Simulation summary

| Compound | Space group | Case | experimental value | Functional | Remark | Volume [Å³/atom] |
|---|---|---|---|---|---|---|
| tetragonal Ge2SiN4 | I-42d, No. 122 | -2% biaxial strain parallel to (001) | - | MACE-MPA-0 (machine-learned potential) | - | 11 |
| cubic Rh3Hf | Pm-3m, No. 221 | -2.4% biaxial strain parallel to (001) | unstrained Rh3Hf (Pm-3m): volume 14.96 Å³/atom (diffraction) | PBEsol | - | 14 |
| Gd3Pt3Ga8 | Immm | - | - | PBE+U | - | 19 |
| rhombohedral GeC | R-3m, No. 166 | pressurized to 4.5 GPa | - | PBE+D3 | - | 14 |
| cubic CoO | Fm-3m, No. 225 | - | volume 9.71 Å³/atom (diffraction) | PBEsol | not the ground state | 9 |
| trigonal ZnMgO2 | P3m1, No. 156 | - | - | r²SCAN | - | 12 |
| monoclinic MoHfS5 | Pm, No. 6 | - | - | PBE | - | 24 |
| alpha-MnTe | - | - | volume 26.62 Å³/atom (diffraction) | LDA | - | 21 |